| Compound | Symmetry | Case | measured | Theory | Result |
|---|---|---|---|---|---|
| zinc metal (Zn) | - | slab cut parallel to the (0001) plane, approximately 7 Å thick, with Hg on the outermost Zn sites | - | PBE | WF 3.77 eV |
| C40 TaSi2 | P6422 | (0001) surface, 8.7 Å film | TaSi2 (P6422): work function = 4.75 eV | revPBE | WF 4.05 eV |
| Pb3Sn2Se4S | #8 | - | - | HSE06 | theoretical band-gap energy 0.53 eV |
| MgCdZnO3 | #156 | substitutional N impurity at the O site (site 5 of 6), on 1 of 18 sublattice sites | - | r2SCAN+D3(BJ) | total magnetic moment per cell 1 μ_B; max. atomic spin moment m_s 0.563 μ_B |
| beta-Ge3N4 | P63/m | - | - | r²SCAN | theoretical widest band gap in the vicinity of the Fermi level 2.709 eV; theoretical energy gap between occupied and unoccupied states 2.709 eV |
| CdI2-type iron diiodide | - | neutral H in an interstitial position, 24-atom simulation cell | - | optB88-vdW | average DOS within approximately ±0.4 eV of the Fermi level 0.652 states/eV per atom; electron spin polarization in an energy window around E_F -23.92 %; total magnetic moment per cell 0.470 μ_B; max. atomic spin moment m_s 3.451 μ_B |
| orthorhombic BaCl2 | Pnma | - | - | HSE06@PBE | theoretical lowest direct bandgap 6.444 eV |
| calcia (CaO) | - | (001) facet, thickness t = 9.7 Å | bulk CaO (NaCl type, Fm-3m): smallest direct gap = 6.88 eV (single crystal, 2 K, direct gap at X point) | HSE06@PBE | theoretical lowest direct bandgap 4.272 eV |